CoPtCu [P3m1], (11-20) surface, 6.6 Å film / SevenNet-l3i5 (machine-learned potential) / surface energy per unit area: 1.77 J m-2
AlAs / PET-OMat-S (machine-learned potential) / formation energy: -0.48 eV/atom; vs experiment: formation enthalpy -116.32 kJ/mol (298.15 K)
CaCo$_2$As$_2$ [I4/mmm] / DFT (PBEsol) / a-axis lattice constant: 3.953 Å / lattice parameter c: 10.09 Å / mass density: 6.483 g/cm³ / nearest-neighbor distance averaged over all atoms: 2.460 Å / minimum interatomic distance: 2.299 Å; vs experiment: c = 10.273 Å (ThCr2Si2-type collapsed tetragonal, x-ray diffraction)
TaWSi4 [Cmmm], (010) surface, 15.9 Å film / DFT (PBE) / DOS within ~0.2 eV of E$_F$: 0.357 states/eV per atom
Pb2SSe [R-3m], (11-20) surface, 8.6 Å film / DFT (PBEsol) / CBM depth below vacuum: 3.38 eV
TiRuIrAl [P4mm], neutral Ti-on-Al antisite, 32-atom cell, from the pure elements / PET-OMat-S+D3(BJ) (machine-learned potential) / formation energy E$_f$: 0.30 eV
SnSi [P1] / DFT (PBEsol) / volume per atom: 23.7 Å³ per atom
Hf$_4$Se$_3$S$_5$ [Cm], isolated sheet, 1L / PBE+D3(BJ) / CBM depth below vacuum: 5.15 eV
WVO$_4$ [Cmmm], (100) surface plane, 13.3 Å thick film / DFT (PBE) / WF: 4.67 eV
ScAlN$_2$ [P3m1], (11$\bar{2}$0) surface plane, 6.7 Å thick film / DFT (PBEsol) / surface energy per unit area: 1.58 J m-2
MnAs [Pnma] / rev-vdW-DF2 / DOS within ~0.2 eV of E$_F$: 0.557 states/eV per atom / electron spin polarization in an energy window around E$_F$: -45.95 % / maximum spin magnetic moment on a single atom: 1.673 μ_B; vs experiment: MnAs (P63/mmc): ordered moment 3.3 μB (for Mn, at 4 K, by neutron diffraction)
modified-fluorite RuO$_2$ / DFT (PBE) / DOS within ~0.4 eV of E$_F$: 0.491 states/eV per atom
Ta$_2$VMn$_3$Sn$_2$ [Amm2] / DFT (PBE) (remark: doubtful: it includes the strain energy of another functional's geometry) / formation energy: 0.15 eV/atom
Fe$_2$CoNiB$_2$ [Fmm2] / MACE-MPA-0 (machine-learned potential) / modulus of rigidity (Hill average): 120.9 GPa / Young's modulus (Voigt–Reuss–Hill average): 308.4 GPa
SiGeCOS [Cc] / MACE-MPA-0 (machine-learned potential) / transverse elastic wave velocity in the polycrystal: 3.206 km s⁻¹ / θ$_D$^el: 409.4 K
SnSiC2 [P63mc], neutral Sn vacancy, 32-atom cell / DFT (PBEsol) (remark: doubtful: the moment doesn't fit the electron count, so bands are partly filled on this k-mesh) / total magnetic moment per cell: 0.968 μ_B / maximum spin magnetic moment on a single atom: 0.333 μ_B
Sn5Ge3 [P-43m], Al substituting for Ge, 1 in 12 / DFT (PBEsol) / DOS within ~0.4 eV of E$_F$: 0.118 states/eV per atom
Hf$_6$CN$_5$ [C2/m] / PET-OMat-S (machine-learned potential) (remark: without LO-TO splitting) / top zone-centre optical mode: 617 cm⁻¹
FeB-type HfSi, neutral Hf vacancy, 32-atom supercell / DFT (PBEsol) / DOS within ~0.4 eV of E$_F$: 0.355 states/eV per atom
InAl$_3$PAs$_3$ [Pm] / r2SCAN meta-GGA / highest Γ-point phonon frequency of the simulation cell: 419.4 cm⁻¹
beta-Si$_3$N$_4$ / TPSS / calculated largest gap near E$_F$: 4.453 eV / calculated E$_{gap}$ (HOMO-LUMO): 4.453 eV; vs experiment: Si3N4 (amorphous): band gap 5.0 eV (stoichiometric)
cubic K$_3$Sb, (110) surface plane, 11.9 Å thick film / DFT (PBEsol) / valence band maximum below the vacuum level: 2.67 eV; vs experiment: K3Sb (phase not stated): ionisation energy 2.6 eV (film, effective photoemission threshold of photocathode)
Fe$_5$Co$_3$ [Im$\bar{3}$m], neutral Co vacancy, 32-atom supercell / DFT-LDA / DOS within ~0.4 eV of E$_F$: 0.889 states/eV per atom / electron spin polarization in an energy window around E$_F$: -37.65 % / total magnetic moment per cell: 69.31 μ_B / maximum spin magnetic moment on a single atom: 2.578 μ_B
HfTiSi2 [P21/m], (010) surface, 5.6 Å film / DFT (PBE) / DOS within ~0.2 eV of E$_F$: 0.515 states/eV per atom
Ta2Si [I4/mcm], (101) surface, 9.8 Å film / WC / WF: 4.07 eV
In$_3$Ga$_2$N$_5$ [Cm], Pb substitutional on In (site 1 of 3), 1/9 substitution / mBJ / calculated E$_{gap}$ (HOMO-LUMO): 0.000 eV
MgZnCl$_4$ [C2/m], isolated sheet, 1L / PBE+D3(BJ) / cleavage energy: 0.20 J m-2
CaMg2Bi2 [P-3m1], (0001) surface, 22.8 Å film / PBE0@PBE / calculated direct band gap: 1.791 eV
MnGaGe [P4/nmm] / SevenNet-l3i5 (machine-learned potential) / volume per atom: 15.3 Å³ per atom
HgTe [P3$_2$21], As substitutional on Te, 1/12 substitution / DFT (PBEsol) (remark: doubtful: it includes the strain energy of another functional's geometry) / ΔE$_{sub}$: 0.21 eV
Li$_2$TaNbO$_6$ [R3], neutral Li-on-Ta antisite, 40-atom supercell / DFT (PBEsol) / total magnetic moment per cell: 4 μ_B / maximum spin magnetic moment on a single atom: 0.777 μ_B
Cu$_3$Sn [P6$_3$/mmc], (0001) surface plane, 6.5 Å thick film / WC / DOS within ~0.2 eV of E$_F$: 0.409 states/eV per atom